First-principles data

Hf$_{2}$Si$_{3}$C$_{5}$ in R3m, ε$_{biax}$ = +2% in the (0001) plane
functional: DFT-PBE
V/N: 13 A^3/atom

AuCuSn$_{2}$ in P$\bar{3}$m1
functional: revPBE+D3(BJ)
V/N: 20 A^3/atom

WMoO6 in P4mm, -2% biaxial strain in the (001) plane
functional: DFT (LDA)
V/N: 13 A^3/atom

WSSe in P$\bar{6}$m2
functional: PBE+D3(BJ)
V/N: 19 A^3/atom

WTa$_{3}$ in P4/mmm
functional: DFT-PBEsol
V/N: 17 A^3/atom

SrNbO$_{3}$ in I4/mcm, P = 2.5 GPa
functional: DFT-PBEsol
V/N: 13 A^3/atom
experimental value: SrNbO3 (Pnma) at ambient pressure: volume = 13.07 Å³/atom (diffraction)

double perovskite strontium copper tellurate
functional: DFT-PBE
V/N: 13 A^3/atom
experimental value: volume = 12.49 Å³/atom (diffraction)

TiSi$_{2}$O$_{6}$ in C222, P = 3 GPa
functional: PET-OMAD-S (machine-learned potential)
V/N: 15 A^3/atom

C11b NbSi2 in I4/mmm
functional: DFT-r2SCAN
V/N: 15 A^3/atom
experimental value: NbSi2 (P6222): volume = 14.60 Å³/atom (diffraction)

HfTi3Ge2Si6 in P2, at 12 GPa
functional: PET-OMAD-S (machine-learned potential)
V/N: 14 A^3/atom

GeSi3O8 in C2/m, -0.5% biaxial strain in the (001) plane
functional: rigid-ion Morse (force field)
V/N: 9 A^3/atom

Al$_{6}$PAs$_{3}$Sb$_{2}$ in P3m1, ε$_{biax}$ = +1.6% in the (10$\bar{1}$0) plane
functional: DFT-PBE
V/N: 26 A^3/atom

TaCrMoC$_{3}$ in P3m1, ε$_{biax}$ = -2% in the (0001) plane
functional: MACE-MPA-0 (machine-learned potential)
V/N: 10 A^3/atom

R8 germanium
functional: SevenNet-l3i5 (machine-learned potential)
remark: doubtful
V/N: 22 A^3/atom
experimental value: Ge (Fd-3m): volume = 22.64 Å³/atom (298 K, diffraction)

Tl$_{2}$Y$_{2}$S$_{3}$O in Pm
functional: DFT-PBEsol
V/N: 24 A^3/atom

double perovskite Ca$_{2}$TiSiO$_{6}$
functional: DFT-PBE
V/N: 10 A^3/atom
experimental value: volume = 10.17 Å³/atom (diffraction)

TiTaW$_{6}$ in Pmmm, ε$_{biax}$ = -0.8% in the (001) plane
functional: DFT-r2SCAN
V/N: 16 A^3/atom

CaAl$_{2}$ZrO$_{6}$ in P4/mmm
functional: MACE-MPA-0+D3(BJ) (machine-learned potential)
V/N: 10 A^3/atom

HfZrGe2O8 in I-4, -0.5% uniaxial strain along [110]
functional: DFT-PBE
V/N: 11 A^3/atom

ordered Ge$_{1.5}$Si$_{1.5}$N$_{4}$ in Imm2, +2.25% uniaxial deformation along [100]
functional: DFT-PBE
V/N: 9 A^3/atom

Ca2TaSnO6 in P4/mmm
functional: MACE-MPA-0 (machine-learned potential)
V/N: 13 A^3/atom

TaSbS5 in P2/m
functional: MACE-MPA-0 (machine-learned potential)
V/N: 25 A^3/atom

Ti2CN in P4/mmm, -1% uniaxial strain along [100]
functional: GFN1-xTB (tight binding)
V/N: 9 A^3/atom

Au5Cu3Sn8 in C2/m, -1.5% biaxial strain in the (001) plane
functional: DFT-r2SCAN
V/N: 21 A^3/atom